Computed values

Calculations on GeSi3O8 [C2/m] (+0.75% biaxial strain in the (010) plane) with rigid-ion Morse (force field) yield a mean atomic volume of 9 Å^3/atom.

Calculations on rock-salt titanium(III) nitride (+3% [001] uniaxial strain, lateral dimensions fixed) with GFN1-xTB (tight binding) yield a total energy per atom referenced to zero strain of 9.930 meV/atom and a tension-positive uniaxial stress of 9.870 GPa.

Calculations on HfTaC2 [P-6m2] with PBE yield an E_form of -0.6 eV/atom.

With vdW-DF, we obtain for GaIn2BiO6 [R3] an E_form of -1.5 eV/atom.

Calculations on Sc2PBr3 [P4/mmm] with PBE yield an E_form of -1.3 eV/atom.

With r2SCAN, we obtain for manganese monophosphide [P63/mmc] (remark: not the ground state) a calculated VBM–CBM gap of 0.0 eV. As measured, MnP (Pnma) has a band gap of 0 eV (a metal, no gap).

Calculations on wurtzite zinc monoxide [P63mc] (+2% [11-20] uniaxial strain, lateral dimensions fixed) with HSE06@PBE yield a calculated VBM–CBM gap of 2.4 eV. Measurements on unstrained ZnO (P63mc) find a band gap of 3.3 eV (298 K).

Calculations on Co5Ge2Si3 [P4/mmm] (8 GPa) with PET-OMat-S (machine-learned potential) yield a mean atomic volume of 11 Å^3/atom.

With SevenNet-0 (machine-learned potential), we obtain for Fe2Y [Fd-3m] a mean atomic volume of 16 Å^3/atom.

With r2SCAN, we obtain for TiHfPb2O6 [Fm-3m] a conduction-band effective mass of 0.84 mₑ.

With LAK, we obtain for 2H-gallium monoarsenide a calculated VBM–CBM gap of 1.0 eV. Experimentally, GaAs (F-43m) has a band gap of 1.35 eV (direct).

Calculations on cinnabar mercury(II) telluride with PBE+D3(BJ) (remark: without LO-TO splitting) yield an ω_max(Γ) of 163 cm⁻¹. As measured, HgTe (zinc blende, F-43m) has a highest zone-centre phonon of 116 cm⁻¹ (film, 1.5 K, resonant Raman scattering).

Calculations on HgZn3S4 [P3m1] (-1.5% biaxial strain in the (0001) plane) with PBE yield a calculated VBM–CBM gap of 0.7 eV.

With PBE+D3(BJ), we obtain for beta-triniobium octabromide (biaxially strained by -1% in the (0001) plane) an ε_zz (z normal to the (0001) plane) of 0.519 %.

Calculations on VYO3 [Imma] with PBE yield a density of states N(E) averaged over approximately E_F ± 0.2 eV of 0.531 states/eV per atom, a spin polarisation near the Fermi level of 99.96 % and a largest local magnetic moment (spin contribution) of 1.768 μ_B. When VYO3 (low-temperature perovskite phase (below 75 K), Pnma) is measured, the ordered moment is 1.72 μB (single crystal, for V, neutron diffraction magnetic refinement).

With MEAM (force field), we obtain for hcp Fe [P63/mmc] (+1.5% biaxial strain in the (0001) plane, other dimensions held) a total energy per atom referenced to zero strain of 6.153 meV/atom and an average in-plane stress (tensile positive) of 5.339 GPa.